{"compound": "trigonal Ga₂AlP₂As", "space_group": "P3m1", "method": "GW (G0W0@PBE)", "theoretical band gap [eV]": 1.70}
{"compound": "wurtzite indium phosphide", "space_group": "P6₃mc", "system": "0.5 GPa", "method": "PBEsol", "volume [Å³ per atom]": 25.1, "measured": "InP (F-43m) at ambient pressure: volume 25.27 Å³/atom (diffraction)"}
{"compound": "Cu3PbO4", "space_group": "Cm", "method": "rev-vdW-DF2", "volume [Å³ per atom]": 12.8}
{"compound": "WSSe", "system": "nanosheet, uniaxially strained in-plane by +3%, normal to a shortest lattice vector, remaining dimensions unchanged", "method": "RPBE", "hole mass (harmonic mean over directions) [m_e]": 0.408}
{"compound": "tetragonal VMoO₅ (vanadyl molybdate)", "space_group": "I4mm", "method": "WC", "remark": "doubtful: it includes the strain energy of another functional's geometry", "energy of formation [eV per atom]": -2.04}
{"compound": "trigonal Ti₂W₃CN₄", "space_group": "P3m1", "system": "(0001) biaxial strain, ε = -1.5%", "method": "MS2", "density of states within about 0.2 eV of the Fermi level [states/eV per atom]": 0.383}
{"compound": "SnNbO3", "space_group": "Pm-3m", "method": "PBEsol", "density [g/cm³]": 6.626, "mean distance to the nearest neighbour [Å]": 2.178, "lattice constant a [Å]": 4.022, "mean distance from the Nb site to its 6 nearest neighbours [Å]": 2.011}
{"compound": "tetragonal MnPdPtNi₉", "space_group": "P4mm", "method": "r2SCAN", "density of states within about 0.4 eV of the Fermi level [states/eV per atom]": 0.932, "spin polarisation near the Fermi level [%]": -63.94, "largest spin moment on one atom [μB]": 3.659}
{"compound": "tetragonal CaMgNH", "space_group": "I4₁md", "method": "PBE", "bulk modulus [GPa]": 68}
{"compound": "monoclinic YLuTa₂O₈", "space_group": "P2", "system": "(010) biaxial strain, ε = -2.4%", "method": "r2SCAN", "hole mass (harmonic mean over directions) [m_e]": 2.140, "energy relative to the unstrained cell [meV/atom]": 17.77, "mean in-plane stress, positive in tension [GPa]": -9.553}
{"compound": "NbTaW2Mo4", "space_group": "R-3m", "method": "PET-OMat-S (machine-learned potential)", "elastic constant C44 [GPa]": 115.3}
{"compound": "tetragonal Y₂CuO₄", "space_group": "I4/mmm", "system": "2 GPa", "method": "PBEsol", "remark": "doubtful", "density of states within about 0.2 eV of the Fermi level [states/eV per atom]": 0.096}
{"compound": "Ta2AlCN2", "space_group": "Pm", "method": "r2SCAN", "energy of formation [eV per atom]": -0.59}
{"compound": "zinc-blende ZnS", "space_group": "F-43m", "method": "GW (G0W0@PBE)", "theoretical smallest direct gap [eV]": 3.104, "measured": "band gap 3.6 eV (β, 0 K)"}
{"compound": "O₃Br", "system": "nanosheet", "method": "PBE", "remark": "doubtful", "lattice constant a [Å]": 9.467}
{"compound": "hexagonal Fe₂SbTe", "space_group": "P6̄m2", "method": "PET-OMat-S (machine-learned potential)", "bulk modulus [GPa]": 39}
{"compound": "rhombohedral WHfS₄", "space_group": "R3m", "method": "PBE+D3(BJ)", "volume [Å³ per atom]": 19.0}
{"compound": "trigonal ordered In₀.₇₅Ga₀.₂₅N", "space_group": "P3m1", "system": "fixed In₃ScN₄ cell", "method": "r2SCAN", "lowest optical phonon at the zone centre (negative if imaginary) [cm⁻¹]": 68.79}
{"compound": "hexagonal LiBiO₂", "space_group": "P6̄m2", "method": "SevenNet-0+D3(BJ) (machine-learned potential)", "energy of formation [eV per atom]": -1.46}
{"compound": "BeF2", "space_group": "P6222", "method": "CHGNet 0.3.0 (machine-learned potential)", "volume [Å³ per atom]": 12.5, "measured": "volume 12.43 Å³/atom (diffraction)"}
{"compound": "cubic Pb₂TiSiO₆", "space_group": "Fm3̄m", "method": "LDA", "hole mass (harmonic mean over directions) [m_e]": 0.429}
{"compound": "tetragonal InPS₄", "space_group": "I4̄", "system": "uniaxially strained by +2% along [100]", "method": "GLLB-SC", "remark": "doubtful", "hole mass (harmonic mean over directions) [m_e]": 1.050}
{"compound": "tetragonal Ru₂Ir₃Si₁₀", "space_group": "I4/mmm", "method": "PBE", "energy of formation [eV per atom]": -0.33}
{"compound": "trigonal Pb₂CGe", "space_group": "P3m1", "method": "PBE+D3(BJ)", "volume [Å³ per atom]": 25.4}
{"compound": "B2 MgSc", "system": "+2% strain along [110], no Poisson relaxation", "method": "r2SCAN", "theoretical band gap [eV]": 0.00}
{"compound": "tetragonal Ba₂TiSnO₆", "space_group": "P4/mmm", "system": "uniaxially strained by -1.2% along [001]", "method": "r2SCAN", "volume [Å³ per atom]": 13.4}
{"compound": "fluorite-type LaH2", "space_group": "Fm-3m", "method": "PBEsol", "density of states within about 0.2 eV of the Fermi level [states/eV per atom]": 0.315, "mean Fermi velocity [10⁵ m/s]": 5.115, "shear modulus (Hill average) [GPa]": 32.94, "Young's modulus (Hill average) [GPa]": 84.92, "elastic constant C11 [GPa]": 92.22, "elastic constant C12 [GPa]": 54.42}
{"compound": "trigonal ordered Cd₀.₅Zn₀.₅Se₀.₅Te₀.₅", "space_group": "P3m1", "system": "uniaxially strained by +0.8% along [112̄0]", "method": "PBEsol", "energy relative to the unstrained cell [meV/atom]": 0.172, "uniaxial stress, positive in tension [GPa]": 0.326}
{"compound": "low quartz (silica)", "method": "MACE-MPA-0 (machine-learned potential)", "energy relative to the P213 structure [meV/atom]": 5.59}
{"compound": "monoclinic ordered Ga₀.₅Al₀.₅N", "space_group": "Cm", "system": "ε_biax = +2% in the (010) plane, all other strains zero", "method": "CHGNet 0.3.0 (machine-learned potential)", "energy relative to the unstrained cell [meV/atom]": 10.96, "mean in-plane stress, positive in tension [GPa]": 7.509}
{"compound": "GaN (gallium nitride)", "system": "nanosheet", "method": "r2SCAN", "ionization potential [eV]": 5.57}
{"compound": "cubic ordered Ba₀.₅Sr₀.₅Hf₀.₅Ti₀.₅O₃", "space_group": "F4̄3m", "system": "(110) biaxial strain, ε = +1.2%", "method": "PBE", "density [g/cm³]": 6.599, "mean distance to the nearest neighbour [Å]": 2.173, "shortest distance from O to its first shell of neighbours [Å]": 1.970, "longest distance from O to its first shell of neighbours [Å]": 2.151, "strain normal to the (110) plane [%]": -0.815}